Simulation summary

| crystal | symmetry | functional | isotropic shear modulus [GPa] | isotropic Young's modulus [GPa] | isotropic Poisson's ratio | elastic constant C11 [GPa] | elastic constant C12 [GPa] | elastic constant C13 [GPa] | experiment |
|---|---|---|---|---|---|---|---|---|---|
| cesium silver bismuth bromide | Fm-3m | vdW-DF3-opt2 | 10.1 | 26.9 | 0.333 | 47.2 | 16.7 | 16.7 | Young's modulus 22.6 GPa, C11 44.5 GPa (by inelastic x-ray scattering, on a single crystal), C12 17.63 GPa (single crystal, inelastic X-ray scattering) |
| galena (lead sulfide) | - | PBE+D3 | 32.3 | 81.6 | 0.264 | 145 | 14.2 | 14.2 | shear modulus 33 GPa (cubic, polycrystal, 293 K, isotropic average from single-crystal data), Young's modulus 83.3 GPa (galena, isotropic mean value for mineral), Poisson's ratio 0.276 (isotropic average of measured elastic constants), C11 126.1 GPa (rock salt, 300 K), C12 29.8 GPa (cubic) |